K2Mo3As4O20 (C2/c): calculated and measured properties

### Volume
| source | value | notes |
|---|---|---|
| r²SCAN | 14.98 Å³/atom | calculated |
| expt. | 14.80 Å³/atom | 293 K, diffraction |